| formula | space group | method | calculated lowest direct energy gap with spin–orbit effects [eV] | measured |
|---|---|---|---|---|
| tetragonal ordered Mg₀.₅Hg₀.₅S | P-4m2, no. 115 | r2SCAN | 1.51 | - |
| olivine-type Mg₂SnSe₄ | - | r2SCAN+rVV10 | 1.82 | - |
| monoclinic ordered CdSnSb₀.₅P₁.₅ | C2, no. 5 | r2SCAN+rVV10 | 0.41 | - |
| hexagonal LiMg₄Os₂H₁₃ | P6₃/mmc, no. 194 | r2SCAN | 3.61 | - |
| orthorhombic Ba₂BiInTe₅ | Cmc2₁, no. 36 | r2SCAN+rVV10 | 0.90 | - |
| demicheleite-(Br) (bismuth sulfobromide) | - | r2SCAN+rVV10 | 1.71 | BiSBr (Pnma): smallest direct gap = 2.03 eV (film, photothermal deflection spectroscopy) |
| orthorhombic CaBiO(CO₃)F | Pcca, no. 54 | r2SCAN | 2.57 | - |
| orthorhombic Ba₃ThSe₇ | Imm2, no. 44 | r2SCAN+rVV10 | 1.16 | - |
| orthorhombic Cu₃VTe₂S₂ | Cmm2, no. 35 | r2SCAN | 1.10 | - |
| tetragonal thallium indium diselenide | - | r2SCAN+rVV10 | 0.70 | smallest direct gap = 1.36 eV (TlSe type, single crystal, forbidden direct transition, extrapolated to zero pressure, optical absorption) |
| orthorhombic Y₂GeTaN₅ | Cmc2₁, no. 36 | r2SCAN | 0.90 | - |
| tetragonal Cd₄BeTe₅ | I-4, no. 82 | r2SCAN+rVV10 | 1.33 | - |
| Ag2Al2TeS3 | C2 | r2SCAN | 2.07 | - |
| α-silver antimony sulfide | C2/c, no. 15 | r2SCAN | 1.73 | band gap = 1.7 eV (miargyrite) |
| Tl3NbSe4 | Pmn21 | r2SCAN+rVV10 | 1.57 | - |
| triclinic TeSe₃O | P1, no. 1 | r2SCAN+rVV10 | 1.50 | - |